{"formula": "ilmenite-type NiMnO3", "sg": "No. 148", "xc": "r2SCAN+U", "site moments (Ni) [μB]": -1.66, "site moments (Mn) [μB]": 2.57, "site moments (O) [μB]": -0.08, "experiment": "ordered moment = 1.8 μB (for Ni, neutron diffraction), ordered moment = 2.2 μB (for Mn, neutron diffraction)"}
{"formula": "monoclinic Cs2NbF6", "sg": "No. 12", "xc": "DFT-r2SCAN", "site moments (Nb) [μB]": 0.47}
{"formula": "tetragonal LaFe2Ge2", "sg": "No. 139", "xc": "DFT-r2SCAN", "site moments (Fe) [μB]": 2.86, "site moments (Ge) [μB]": -0.06}
{"formula": "CoMnO3", "sg": "R-3", "xc": "r2SCAN+U", "site moments (Co) [μB]": 2.55, "site moments (Mn) [μB]": -2.58, "site moments (O) [μB]": 0.07}
{"formula": "Ni2TiO4", "sg": "Fd-3m", "xc": "r2SCAN+U", "site moments (Ni) [μB]": 1.69, "site moments (Ti) [μB]": 0.08, "site moments (O) [μB]": 0.09}
{"formula": "η-diiron carbide", "xc": "DFT-r2SCAN", "site moments (Fe) [μB]": 1.94, "site moments (C) [μB]": -0.16}
{"formula": "Y2Fe2O7", "sg": "Fd-3m", "xc": "r2SCAN+U", "site moments (Fe) [μB]": 3.61}
{"formula": "ZrMoO4", "sg": "I41/amd", "xc": "r2SCAN+U", "site moments (Mo) [μB]": 1.31}
{"formula": "U2RhC2", "sg": "I4/mmm", "xc": "DFT-r2SCAN", "site moments (U) [μB]": 1.18, "site moments (Rh) [μB]": -0.24, "site moments (C) [μB]": -0.13}
{"formula": "Mn3Cr2Si3O12 garnet", "xc": "r2SCAN+U", "site moments (Mn) [μB]": 4.39, "site moments (Cr) [μB]": 2.45, "site moments (O) [μB]": 0.04}
{"formula": "cubic perovskite BaVO3", "xc": "r2SCAN+U", "site moments (V) [μB]": 0.94, "site moments (O) [μB]": -0.07}
{"formula": "FeB", "sg": "Cmcm", "xc": "DFT-r2SCAN", "site moments (Fe) [μB]": 1.99, "site moments (B) [μB]": -0.05, "experiment": "FeB (Pnma): ordered moment = 1.1 μB (for Fe, 4 K, magnetisation)"}
{"formula": "rhombohedral Gd6BiO12", "sg": "No. 148", "xc": "DFT-r2SCAN", "site moments (Gd) [μB]": 6.82}
{"formula": "orthorhombic GdTiO3", "xc": "r2SCAN+U", "site moments (Gd) [μB]": 6.83, "site moments (Ti) [μB]": -0.67}
{"formula": "Cu2MnSn", "sg": "Fm-3m", "xc": "DFT-r2SCAN", "site moments (Mn) [μB]": 3.98, "experiment": "ordered moment = 4.1 μB (Heusler, for Mn)"}
{"formula": "GaMo4Se8", "sg": "F-43m", "xc": "DFT-r2SCAN", "site moments (Mo) [μB]": 0.19}